SevenNet-0 (machine-learned potential) run on Cu4Al (R-3m), (10-11) facet, 4.5 Å thick film finished: surface formation energy = 1.3 J m-2
PET-OMat-S (machine-learned potential) run on Na3Sn (I4/mmm), Pb on the Sn site (PbSn), site fraction 1/8 finished: substitutional energy = 0.0 eV
DFT-PBEsol run on In2Ga2AlP5 (Cm), Ti on the In site (TiIn) (site 1 of 2), site fraction 1/6 finished: substitutional energy = -0.2 eV
SevenNet-l3i5 (machine-learned potential) run on tetragonal SrSnO3 (I4/mcm) finished: average volume per atom = 14 Å3/atom [measured: SrSnO3 (Pnma): volume = 13.07 Å³/atom (diffraction)]
SevenNet-l3i5 (machine-learned potential) run on Ni2Si (Fm-3m), neutral Si vacancy (VSi), nickel-rich, 24 atoms/cell finished: defect formation enthalpy ΔHf = 1.4 eV
DFT-PBE run on TaNbTc2 (Fm-3m), (110) facet, 6.8 Å thick film (remark: doubtful) finished: DOS near EF (about ±0.2 eV) = 0.878 states/eV per atom
DFT-PBEsol run on MgRhNi2C (P4/mmm) finished: DOS near EF (about ±0.4 eV) = 0.556 states/eV per atom, frequency of the highest optical mode at Γ in the computed cell = 785.2 cm⁻¹
DFT-PBE run on greenockite (CdS), Cl on the S site (ClS), site fraction 1/18 (remark: doubtful) finished: substitutional energy = 0.4 eV
DFT-PBEsol run on Sn2GeSiO8 (C2) finished: εs = 6
DFT-PBEsol run on NbTaTi2Si4 (Pmmm), Al on the Si site (AlSi) (site 2 of 2), site fraction 1/16 finished: DOS near EF (about ±0.4 eV) = 0.524 states/eV per atom
optB88-vdW run on LaIrIn5 (P4/mmm), neutral La vacancy (VLa), 28-atom host supercell, chemical potentials taken from the elemental phases finished: defect formation enthalpy ΔHf = 2.8 eV
PET-OMAD-S+D3(BJ) (machine-learned potential) run on cubic AlP, (110) facet, 17.5 Å thick film finished: surface formation energy = 1.3 J m-2
SevenNet-0 (machine-learned potential) run on MoRe3S4Te4 (R3m), neutral S vacancy (VS) (next to 3 Re), 24-atom host supercell, chemical potentials taken from the elemental phases finished: defect formation enthalpy ΔHf = 2.1 eV
DFT-PBE run on Pd3Au (Fm-3m) (remark: doubtful: the cell and its end members may not have kept one structure) finished: mixing enthalpy (reference states: Au and Pd, both in space group Im-3m) = -39.73 meV/atom
revPBE+D3(BJ) run on Cd2ZnTe3 (I-4m2), (100) surface, 4.5 Å film finished: calculated energy gap = 2.4 eV
DFT-PBE run on Nowotny–Juza LiCdAs finished: average volume per atom = 21 Å3/atom
DFT-PBEsol run on rock-salt InN (Fm-3m), neutral In vacancy, 32-atom cell finished: average outward displacement of the defect's nearest neighbors = 0.157 Å, largest displacement of a host atom = 0.157 Å
DFT-PBEsol run on RuIrCo3 (I4mm), (110) facet, 7.4 Å thick film finished: WF = 5.1 eV
DFT-PBEsol run on α-Sr2CrO4, (001) facet, 6.3 Å thick film finished: mean nearest-neighbour distance = 2.104 Å, film thickness t from the outermost nuclear positions = 3.901 Å, shortest interatomic distance = 1.876 Å
PBE0@PBE run on CuPt-type InAlP2, (11-20) facet, 6.0 Å thick film finished: IP = 6.2 eV
rev-vdW-DF2 run on Ge4SSe2Te (Pm) finished: enthalpy of formation = -0.2 eV per atom
DFT-PBE run on Li4TeSeO8 (Amm2) (remark: doubtful: it includes the strain energy of another functional's geometry) finished: enthalpy of formation = -1.4 eV per atom
DFT-PBEsol run on In3AsP2 (P4mm), (110) surface, 8.5 Å film finished: WF = 4.4 eV
SevenNet-0 (machine-learned potential) run on Hg2AsI (R3m), Te substituting for As, 1 in 7 finished: substitutional energy = -0.4 eV